Simulation summary

According to PBEsol, La2Pt6Ga (C2/m) has an atomic volume of 18.7 Å^3/atom.

According to r2SCAN, KReCl6 (Fm-3m) has an atomic volume of 39.9 Å^3/atom.

According to r2SCAN+D3(BJ), monoclinic MgMoO₄ (magnesium molybdate) (C2/c) has an atomic volume of 11.7 Å^3/atom. Measurements on MgMoO4 (C2/m) find a volume of 13.23 Å³/atom (293 K, diffraction).

According to HISS, orthorhombic Hf₃AlN (Cmcm) has an atomic volume of 16.6 Å^3/atom.

At the LDA level, tetragonal ZrTi₂Fe₂Cu (I4mm) shows an atomic volume of 13.5 Å^3/atom.

At the rSCAN level, Al2S3 (R-3c) shows an atomic volume of 17.1 Å^3/atom.

According to r2SCAN, orthorhombic In₂BPAs₂ (Imm2) has an atomic volume of 22.1 Å^3/atom.

At the r2SCAN level, orthorhombic InI₂ (indium diiodide) (Pnna) shows an atomic volume of 44.8 Å^3/atom. In experiments on InI2 (Pnna), the volume is 42.98 Å³/atom (diffraction).

At the r2SCAN+SOC level, RhAl8 (I4/mmm) shows an atomic volume of 15.3 Å^3/atom.

According to PBEsol, orthorhombic SbPS₄ (antimony thiophosphate) (C222₁) has an atomic volume of 25.1 Å^3/atom. In the lab, SbPS4 (P-1) shows a volume of 25.58 Å³/atom (293 K, diffraction).

According to rev-vdW-DF2, trigonal GaAlSeS (P3m1) has an atomic volume of 23.4 Å^3/atom.

According to PBEsol, Pd3AgCu2Au2In4 (P3m1) has an atomic volume of 16.6 Å^3/atom.

At the BEEF-vdW level, monoclinic SnTiNb₂S₈ (C2) shows an atomic volume of 22.9 Å^3/atom.

At the PBEsol level, monoclinic FePt₃Ga (C2/c) shows an atomic volume of 14.3 Å^3/atom.

At the MS-B86bl level, hexagonal Ta₆FeAlGa (P-6) shows an atomic volume of 16.4 Å^3/atom.

According to r2SCAN, rhombohedral CdHg₂Zn₂Te₅ (R3m) has an atomic volume of 32.6 Å^3/atom.

At the PBEsol level, monoclinic Fe₄Pt₃Cu₂ (C2/m) shows an atomic volume of 12.8 Å^3/atom.

At the MEAM (force field) level, tetragonal MnFe₂Ni₂ (P4/mmm) (remark: doubtful: it relaxed to a cell whose proportions differ from the given one's by over 8%) shows an atomic volume of 11.7 Å^3/atom.

According to BEEF-vdW, tetragonal CaHfZrIr₂ (I-4m2) has an atomic volume of 22.7 Å^3/atom.

At the r2SCAN+D3(BJ) level, orthorhombic AuInTe₂ (Pccm) shows an atomic volume of 32.5 Å^3/atom.

At the r2SCAN level, triclinic Ti₂MoAl₂ (P-1) shows an atomic volume of 15.9 Å^3/atom.

At the r2SCAN level, alpha-Ta2C (P-3m1) shows an atomic volume of 13.8 Å^3/atom. In the lab, it shows a volume of 13.77 Å³/atom (293 K, diffraction).

According to r2SCAN, monoclinic Ba₂ZnO₃ (C2/c) has an atomic volume of 17.4 Å^3/atom. In experiments on it, the volume is 17.36 Å³/atom (diffraction).

According to PBEsol, tetragonal MgLaAgSi₂ (I-4m2) has an atomic volume of 19.8 Å^3/atom.